{"formula": "FeScLa2O6", "sg": "P4/mmm", "xc": "PBEsol", "remark": "doubtful", "spin polarization P close to the Fermi level [%]": -77.85, "maximum local spin moment [μ_B]": 2.109}
{"formula": "VTaO5", "sg": "P2_1/m", "case": "biaxial ε∥ = -2%, (100) plane", "xc": "PET-OMAD-S (machine-learned potential)", "atomic volume [Å^3/atom]": 12.5, "expt.": "unstrained VTaO5 (Pnma): volume = 16.19 Å³/atom (diffraction)"}
{"formula": "cubic ReO3", "sg": "Pm-3m", "xc": "PBE", "VRH Poisson's ratio": 0.276, "polycrystalline longitudinal elastic wave velocity vl [km s⁻¹]": 7.561, "polycrystalline shear wave velocity [km s⁻¹]": 4.204, "Debye temperature (elastic) [K]": 586.1, "expt.": "Poisson's ratio = 0.235 (cubic, 293 K, Hill average from single-crystal elastic constants, resonance), Debye temperature = 460 K (ReO3 type, calorimetric, from low-temperature specific heat)"}
{"formula": "HgMg7Se6Te2", "sg": "Amm2", "xc": "r2SCAN", "remark": "doubtful: it includes the strain energy of another functional's geometry", "E_f [eV per atom]": -1.20}